Simulation summary

Crystal & Space group & Case & Functional & Remark & Result & expt. \\
\hline
rhombohedral ZnCaAsI & R-3m & - & r²SCAN+D3(BJ) & - & formation energy per atom -1.28 eV atom⁻¹ & - \\
tetragonal Ru2HfSi2 & I4/mmm & - & DFT-PBEsol & - & c33 337.6 GPa; c44 69.11 GPa; unscreened plasma energy averaged over polarisation directions 5.094 eV; in-plane Drude plasma frequency 4.554 eV; Drude ħω_p (c-axis component) 6.030 eV; directionally averaged resistivity–mean free path product 13.32 10⁻¹⁶ Ω m² & - \\
TiAu4 & I4/m & +1.5% uniaxial strain along [100] & DFT (LDA) & - & near-Fermi-level density of states (DOS, window half-width ≈ 0.2 eV) 0.659 states/eV per atom & - \\
WMoPtAl & F-43m & on the lattice of WMoNiAl & DFT-r2SCAN & - & near-Fermi-level density of states (DOS, window half-width ≈ 0.2 eV) 0.677 states/eV per atom; mean Fermi speed 3.733 10⁵ m/s & - \\
rhombohedral PbCdO3 & R-3 & in the unit cell of CdSnO3 & DFT-r2SCAN & without LO-TO splitting & highest optical phonon frequency at Γ 618 cm-1 & - \\
CaVZnF6 & P312 & +3.6% biaxial strain in the (0001) plane, other dimensions held & DFT-r2SCAN & without LO-TO splitting & highest optical phonon frequency at Γ 407 cm-1 & - \\
trigonal ZnCa2O3 & P-3m1 & - & AK13 & - & calculated energy gap 4.34 eV & - \\
GaAlPBi & P-4m2 & - & r²SCAN+D3(BJ) & doubtful: the gap is so narrow that the bands may be crossed or inverted & calculated energy gap 0.13 eV & - \\
trigonal ordered W0.5Mo0.5SiC2 & P3m1 & [0001] axis strained uniaxially by -1% & DFT-r2SCAN & - & average strain perpendicular to the loading direction 0.290 % & - \\
tetragonal Na2Mg2PBi & P4mm & - & DFT (LDA) & - & volume 23.9 Å^3/atom & - \\
tetragonal Co2CaSi2 & I4/mmm & [110] axis strained uniaxially by +1% & PBEsol+DMFT & - & calculated energy gap 0.00 eV & - \\
orthorhombic Lu2LiO3H & Immm & - & MACE-MPA-0 (machine-learned potential) & - & bulk modulus K 132 GPa & - \\
AlB2-type MgB2 & P6/mmm & +4.5% shear strain between [1-100] and [11-20] & DFT-r2SCAN & - & average nearest-neighbour interatomic distance 1.991 Å; distance from magnesium to the closest atom in its first coordination shell 2.465 Å; largest Mg–ligand distance in the first coordination shell 2.532 Å & - \\
orthorhombic CrTi2 & Cmcm & (001)-plane biaxial strain: -1.5% & DFT (LDA) & - & near-Fermi-level density of states (DOS, window half-width ≈ 0.2 eV) 1.322 states/eV per atom & - \\
monoclinic ordered MgSnP0.5As1.5 & C2 & - & LAK & - & electron band mass 0.13 m_e & - \\
V2B3 & Cmcm & +1% uniaxial strain along [100] & DFT-r2SCAN & - & volume 8.3 Å^3/atom & unstrained V2B3 (Cmcm): volume = 8.41 Å³/atom (diffraction) \\